Task: estimate the r²SCAN result for B2 NiMn (space group Pm-3m).
Answer: compression modulus 149 GPa

Task: estimate the GGA-PBE result for In4Al2P5As (space group Pm).
Answer: effective mass of electrons 0.08 m₀

Q: What does PW91 give for WHfO4 (space group Cmmm) (under an applied pressure of 8 GPa)?
A: The calculated band-gap energy is 0.00 eV.

Q: What does r²SCAN give for TaVO5 (space group P21/m) (remark: doubtful: it includes the strain energy of another functional's geometry)?
A: The formation energy per atom is -2.77 eV atom⁻¹.

Q: What does GGA-PBEsol give for InTlSe2 (space group I4/mcm) (in the InScSe2 lattice)?
A: The mean density of states in a window of roughly ±0.2 eV centred on E_F is 0.253 states/eV per atom.

When InP (F-43m) is measured, the volume is 25.03 Å³/atom (diffraction).
Task: estimate the GFN1-xTB (tight binding) result for wurtzite InP (space group P63mc).
Answer: mean atomic volume 26.7 Å3/atom

Q: What does MACE-MPA-0 (machine-learned potential) give for CoNi4Si10 (space group R-3m)?
A: The formation energy per atom is -0.39 eV atom⁻¹.

Q: What does PBE+D4 give for magnesium iodide (MgI2) (space group R-3m) (biaxial ε_∥ = -1.6%, (0001) plane)?
A: The softest optical mode frequency at q = 0 (negative if unstable) is 65.71 cm-1.

Q: What does BLYP give for ordered HfS1.75Se0.25 (space group R3m)?
A: The calculated band-gap energy is 0.63 eV.

Q: What does r²SCAN give for Hf2Ti3Mo3N8 (space group Pm)?
A: The mean density of states in a window of roughly ±0.4 eV centred on E_F is 0.351 states/eV per atom.

Q: What does GGA-PBE give for Zr3Si3N8 (space group P-6)?
A: The formation energy per atom is -1.05 eV atom⁻¹.

Task: estimate the LDA result for NbSeS (space group P-6m2) (remark: doubtful: it includes the strain energy of another functional's geometry).
Answer: formation energy per atom -1.11 eV atom⁻¹

Task: estimate the SevenNet-0 (machine-learned potential) result for hcp titanium (-2.4% (0001) biaxial strain, out-of-plane dimension fixed) (remark: without LO-TO splitting).
Answer: top zone-centre optical mode 119 cm-1

Q: What does GGA-PBEsol give for a nanosheet of MoSSe?
A: The calculated lowest direct bandgap is 1.693 eV.

Task: estimate the GGA-PBEsol result for MoSi2-type Hf2Cu (space group I4/mmm).
Answer: formation energy per atom -0.15 eV atom⁻¹

Q: What does revPBE give for KCO2 (space group Pbam) (+4.5% shear strain between [010] and [001]) (remark: doubtful)?
A: The direction-averaged hole mass m_h (harmonic mean) is 3.275 m₀.

Task: estimate the GGA-PBE result for ordered Sn0.125Si0.375Ge0.5 (space group Amm2) (biaxial ε_∥ = -2.4%, (010) plane).
Answer: ΔE vs. the undeformed cell 12.86 meV/atom and mean in-plane stress (negative in compression) -3.624 GPa

Q: What does GGA-PBE give for Sn3SiO8 (space group Cmmm) (+1% uniaxial strain along [001])?
A: The unit cell dimension a is 6.579 Å, the cell length b is 6.604 Å, the c-axis lattice parameter is 6.292 Å, the density is 6.223 g/cm3, the mean nearest-neighbor separation is 1.930 Å and the min. O–1NN distance is 1.845 Å.

Q: What does GGA-PBE give for Al2ZrO5 (space group Cmcm)?
A: The calculated band-gap energy is 4.88 eV.

Q: What does GGA-PBE give for ordered Sc0.25Ga0.5Al0.25N (space group P3m1)?
A: The compression modulus is 163 GPa.

Q: What does PBE+D4 give for ordered Ga0.6Al0.4P (space group R3m) (in the Ga3Al2As5 lattice)?
A: The direction-averaged hole mass m_h (harmonic mean) is 0.207 m₀.

Experiment gives unstrained Fe3O4 (inverse spinel, Fd-3m) a saturation moment per atom of 0.586 μB (low temperature).
Q: What does GGA-PBE give for magnetite (ferroferric oxide) (space group Fd-3m) (+1.6% (001) biaxial strain, out-of-plane dimension fixed)?
A: The net magnetic moment μ is 0.57 μB per atom.

Task: estimate the PET-OMat-S (machine-learned potential) result for ordered InP0.2As0.4Sb0.4 (space group R3m) (biaxial ε_∥ = +3%, (0001) plane).
Answer: ΔE vs. the undeformed cell 15.04 meV/atom and mean in-plane stress (negative in compression) 2.469 GPa

Task: estimate the r2SCAN+rVV10 result for ordered Ge0.5Sn0.5N (space group R-3m).
Answer: mean atomic volume 12.8 Å3/atom